First-principles data

Formula; Space group; Case; Functional; Result; measured
Sr2Ag2AsPO8; Amm2; -; r2SCAN; "a-axis length 7.176 Å; lattice parameter b 5.983 Å; c-axis lattice parameter 9.540 Å; theoretical density 5.066 g/cm3; average distance from each atom to its closest neighbor 1.843 Å; shortest Ag–X distance (X in the first shell) 2.299 Å"; -
Pb2Sn2S3Te; Cm; -; HSE06; "a-axis length 14.24 Å; lattice parameter b 4.251 Å; c-axis lattice parameter 7.508 Å; theoretical density 6.503 g/cm3; average distance from each atom to its closest neighbor 2.803 Å; interaxial angle β in the conventional cell 100.3 °"; -
SnSi5; I-4m2; +3.6% uniaxial deformation along [110]; r2SCAN; "a-axis length 4.024 Å; c-axis lattice parameter 16.79 Å; theoretical density 3.169 g/cm3; average distance from each atom to its closest neighbor 2.423 Å; shortest Sn–X distance (X in the first shell) 2.561 Å; maximum distance from Sn to its first-shell neighbors 2.561 Å"; -
MgP4; P21/c; 5 GPa; r2SCAN; "a-axis length 5.029 Å; lattice parameter b 4.980 Å; c-axis lattice parameter 7.414 Å; theoretical density 2.685 g/cm3; average distance from each atom to its closest neighbor 2.235 Å; shortest Mg–X distance (X in the first shell) 2.558 Å"; "MgP4 (CdP4 type, P21/c) at ambient pressure: density = 2.56 g/cm³ (powder, directly measured density); MgP4 (P21/c): a = 5.144, b = 5.085, c = 7.526 Å (on the paper's own axes)"
Ba2SrMn2O8; R-3m; -; HSE06; "a-axis length 5.686 Å; c-axis lattice parameter 21.06 Å; theoretical density 5.071 g/cm3; average distance from each atom to its closest neighbor 1.877 Å; shortest Ba–X distance (X in the first shell) 2.522 Å; maximum distance from Ba to its first-shell neighbors 2.914 Å"; -
Pb3MgSnTe5; R3m; -; r2SCAN; "a-axis length 4.512 Å; c-axis lattice parameter 55.60 Å; theoretical density 7.130 g/cm3; average distance from each atom to its closest neighbor 3.165 Å"; -
SrN2; I4/mmm; -; r2SCAN; "a-axis length 3.810 Å; c-axis lattice parameter 6.287 Å; theoretical density 4.207 g/cm3; average distance from each atom to its closest neighbor 1.673 Å"; a = 3.805, c = 6.296 Å (298 K, powder X-ray diffraction)
CsRbCl2; P4/mmm; -; r2SCAN; "a-axis length 4.036 Å; c-axis lattice parameter 8.094 Å; theoretical density 3.643 g/cm3; average distance from each atom to its closest neighbor 3.472 Å"; -